Computed values

| formula | space group | case | functional | remark | result | experiment |
|---|---|---|---|---|---|---|
| Zr3S4Se2 | P3m1 | - | rev-vdW-DF2 | - | volume per atom 23.3 A^3/atom | - |
| CaHfO2S | P4/mmm | at 3 GPa | PBE0@PBE | - | calculated band gap E_g 4.65 eV | - |
| InGaN2 | P3m1 | +3.6% shear strain between [0001] and [1-100] | PBEsol | doubtful: the gap is so narrow that the bands may be inverted | conduction-band effective mass 0.05 mₑ | - |
| In2Ga3P5 | R3m, no. 160 | under 4 GPa pressure | PBEsol0 | - | calculated band gap E_g 2.42 eV | Ga0.6In0.4P (alloy, F-43m): band gap 1.85 eV (approximate, 30-35 nm film made by In ion implantation into GaP(111) and annealing) |
| o-hafnium(IV) oxide | Pca2_1, no. 29 | under biaxial strain of +2.4% in the (010) plane | LDA | - | calculated lowest direct bandgap 4.335 eV | unstrained HfO2 (monoclinic, P21/c): smallest direct gap 5.61 eV (powder, 300 K, diffuse reflectance) |
| W2CSi | R-3m, no. 166 | under 3 GPa pressure | PBEsol | - | DOS near E_F (about ±0.2 eV) 0.610 states/eV per atom; average electron speed at the Fermi level 5.196 10⁵ m/s | - |
| Ge3Si3N8 | Cc | - | PBE | - | volume per atom 11.7 A^3/atom | - |
| palladium | - | - | revPBE | - | B_0 153 GPa | bulk modulus 176 GPa (cast) |
| WTiS3Se | Cm, no. 8 | - | PBE+D3(BJ) | - | Ti-site bond length averaged over the 6 nearest neighbours 2.456 Å | - |
| antiperovskite MnFe3N | - | ε_[110] = -1%, uniaxial | PBEsol | - | spin polarisation near the Fermi level -13.25 %; largest on-site spin moment 3.505 μ_B; E_strained − E_unstrained 0.362 meV atom⁻¹; uniaxial stress (tension positive) -0.896 GPa | - |
| SnGeBi2Te5 | Cm | +2.4% uniaxial strain along [100] | PBEsol | - | longest Ge–X distance (X = first-shell neighbor) 3.187 Å; mean lateral strain ε_lat -0.530 % | - |
| Ti3SiO8 | P2/m | - | GFN1-xTB (tight binding) | - | conduction-band effective mass 1.60 mₑ | - |